Calculated properties

r²SCAN+rVV10 predicts that monoclinic yttria has a net magnetic moment μ of 0.00 μ_B/atom.
r2SCAN meta-GGA gives Y6Bi17VO36 [P1] a mass density of 7.66 g/cm3 and an E_coh per atom of 4.76 eV atom⁻¹.
HSE06 hybrid DFT gives 1T-platinum(IV) sulfide a theoretical smallest direct band-gap energy E_g,dir of 1.40 eV.
r2SCAN meta-GGA predicts that tetragonal Y5Si4 [#92] has a heat of formation of -0.84 eV atom⁻¹.
r²SCAN+rVV10 gives the (100) surface of Cd5OS4 [I-4m2] a surface energy of 0.61 J m-2.
HSE06+D3 gives wurtzite gallium(III) arsenide a theoretical smallest direct band-gap energy E_g,dir of 1.52 eV, a theoretical electronic band gap E_g with SOC included of 1.39 eV, a mass density of 5.44 g/cm3 and a ΔE vs. competing phases of 13 meV/atom. In the lab, GaAs (F-43m) shows a density of 5.31 g/cm³ (crystalline). In the lab, GaAs (phase not stated) shows a band gap of 1.42 eV (approximate, undoped). In the lab, GaAs (sphalerite, F-43m) shows a band gap of 1.42 eV (298 K).
r2SCAN meta-GGA predicts that hexagonal Ti3ZnC2 [#194] has a cell volume per atom of 12.6 Å³/atom.
r2SCAN meta-GGA gives cubic ordered Sr0.25Ca0.75O [#221] a net magnetic moment μ of 0.00 μ_B/atom.
r²SCAN+rVV10 gives monoclinic Th2OsSi2 [#12] a bulk modulus K of 111 GPa.
r²SCAN+rVV10 predicts that CsTeSe3 [P21/c] has a cell volume per atom of 33.6 Å³/atom.
r²SCAN+rVV10 predicts that rhombohedral LiSbS2 [#148] has a mass density of 3.72 g/cm3, a ΔE vs. competing phases of 13 meV/atom and an E_coh per atom of 3.41 eV atom⁻¹.
r2SCAN meta-GGA predicts that the (30-1) surface of Mg2Ge2As3P [C2] (remark: on (30−1), nearest to As and Ge) has an energy barrier for H2 dissociation from the molecularly adsorbed state (r²SCAN) of 0.57 eV, a H2 dissociation barrier starting from the gas-phase molecule at the r2SCAN level of 0.462 eV and a H2 dissociation TS energy (r2SCAN) of 0.46 eV.
r2SCAN meta-GGA predicts that the rhombohedral TlLuTe2(0001) surface [#166] has a surface energy of 0.19 J m-2.
r2SCAN meta-GGA predicts that Sr3Au4Al4 [Immm] has a cell volume per atom of 22.2 Å³/atom.
r2SCAN meta-GGA gives orthorhombic potassium triniobate [#63] a cell volume per atom of 15.1 Å³/atom. In experiments on it, the volume is 14.91 Å³/atom (diffraction).
r2SCAN meta-GGA predicts that triclinic Ge2OsSi21O48 [#1] has a bulk modulus K of 40 GPa.
DFT-LDA gives hexagonal Re2N [#194] a mass density of 19.25 g/cm3, a ΔE vs. competing phases of 24 meV/atom and a density of states at the Fermi energy of 0.37 per eV per atom.
r2SCAN meta-GGA predicts that the Heusler Ni2TiSn(110) surface (no spin) has a surface energy of 1.59 J m-2.
r²SCAN+rVV10 predicts that SnTa3S6 [P63/mcm] has a bulk modulus K of 72 GPa.
HSE06 hybrid DFT predicts that orthorhombic BaCaPb [#62] has a theoretical smallest direct band-gap energy E_g,dir of 0.66 eV and a theoretical electronic band gap E_g with SOC included of 0.37 eV.
r2SCAN meta-GGA predicts that the (010) surface of MgZnO2 [Pna21] has a surface energy of 1.35 J m-2.
HSE06 hybrid DFT gives BaSm2Mo4O16 [C2/c] (remark: 4f levels left out) a theoretical smallest direct band-gap energy E_g,dir of 4.81 eV.
r2SCAN meta-GGA predicts that hexagonal CaHoCd4 [#191] has a mass density of 7.22 g/cm3, a ΔE vs. competing phases of -10 meV/atom and a density of states at the Fermi energy of 0.43 per eV per atom.
r2SCAN meta-GGA gives cubic Zr3GeO8 [#215] a shear elastic modulus of 99 GPa and an elastic modulus (E) of 262 GPa.
r2SCAN meta-GGA predicts that orthorhombic Fe2Ni5Ga [#65] has a heat of formation of -0.15 eV atom⁻¹.
r²SCAN+rVV10 gives monoclinic HgGeS [#11] a cell volume per atom of 24.2 Å³/atom.
r²SCAN+rVV10, for its lowest face gives rhombohedral LaZrN2 [#166] a specific surface energy of 1.30 J m-2 and a work function of 1.76 eV.
r2SCAN meta-GGA gives the tetragonal MgPd2Cu(114) surface [#139] a surface energy of 1.42 J m-2.
r²SCAN+rVV10 gives ZrCl2 [P63/mmc] a net magnetic moment μ of 0.00 μ_B/atom.
r2SCAN meta-GGA predicts that the trigonal Sr9Pb3O2(01-12) surface [#164] has a valence band maximum below the vacuum level of 2.00 eV.
r2SCAN meta-GGA predicts that K2HoMoO4(PO4) [Ibca] has a heat of formation of -2.78 eV atom⁻¹.
r²SCAN+rVV10 gives triclinic TlSnS3 [#2] a heat of formation of -0.44 eV atom⁻¹.